Simulation summary

According to DFT (r2SCAN), a (010) slab of Mg<sub>2</sub>Zn<sub>3</sub>Sn<sub>6</sub> [No. 63] (remark: perhaps lowered by a distortion) has a surface formation energy of 0.55 J m⁻².

According to DFT (r2SCAN), L10-ordered MnGa has a B<sub>0</sub> of 100 GPa.

At the DFT (r2SCAN) level, a (103) slab of Ti<sub>2</sub>Cu [No. 139] shows a WF of 4.24 eV.

At the r²SCAN+DMFT at 600 K with a fixed double counting, paramagnetic level, Co<sub>2</sub>ZnGe [No. 225] shows a charge gap of the paramagnetic DMFT solution of 0.0 eV, a mass renormalisation factor within DMFT of 1.48, a DMFT Sommerfeld coefficient per mole of formula units of 7.5 mJ/(mol K²), a largest unscreened (instantaneous) local moment along one axis within DMFT of 1.33 Bohr magnetons and a largest PM-state long-lived site magnetic moment along one axis calculated with DMFT of 0.20 Bohr magnetons.

At the r²SCAN+rVV10 level, ZrAsTe [No. 71] shows a volume per atom of 22.8 A^3/atom.

According to diffusion Monte Carlo on cohesion (with LDA's fixed nodes, against r²SCAN+rVV10), bloedite (Na<sub>2</sub>Mg(SO<sub>4</sub>)<sub>2</sub>·4H<sub>2</sub>O) has a DMC correction to the cohesive energy of -0.11 eV atom⁻¹.

At the DFT (r2SCAN) level, CsAlO<sub>2</sub> (cesium aluminate) [No. 227] shows a B<sub>0</sub> of 102 GPa.

According to the RPA on the spins' coupling (on r²SCAN+U's orbitals), Ni<sub>2</sub>FeSbO<sub>6</sub> [No. 146] has a RPA energy difference ΔE = E(AFM) − E(FM) of -26 meV per magnetic atom.

According to DFT (r2SCAN), VCo<sub>2</sub>Pt [No. 166] has a mass density of 12.09 g cm⁻³, a formation energy with respect to competing phases of 128 meV per atom, a cohesive energy per atom of 5.16 eV atom⁻¹ and a N(E<sub>F</sub>) of 0.62 per eV per atom.

At the DFT (r2SCAN) level, K<sub>2</sub>BH<sub>4</sub> [No. 11] shows a relative mass loss Δm/m<sub>0</sub> for the first H<sub>2</sub> release step of 3.97 %.

At the TASK level, Ta<sub>3</sub>O<sub>7</sub>F [No. 65] shows a computed offset of the lowest direct gap above the band gap from the TASK meta-GGA of 0.00 eV.

According to DFT (r2SCAN), BaNiN [No. 62] has a volume per atom of 19.9 A^3/atom. Experimentally, BaNiN (Pnma) has a volume of 19.89 Å³/atom (diffraction).

At the r²SCAN+rVV10 level, Hg<sub>2</sub>BeTe<sub>3</sub> [No. 36] shows a B<sub>0</sub> of 48 GPa.

According to DFT (r2SCAN), orthorhombic yttrium nickelate perovskite has a mass density of 6.18 g cm⁻³ and a formation energy with respect to competing phases of -52 meV per atom.

At the DFT (r2SCAN) level, a (0001) slab of NaMg<sub>4</sub>As<sub>3</sub> [No. 166] (remark: may be polar) shows a surface formation energy of 0.60 J m⁻².

According to DFT (r2SCAN), Pd<sub>4</sub>InSi [No. 26] has a net magnetic moment μ of 0.00 Bohr magnetons per atom.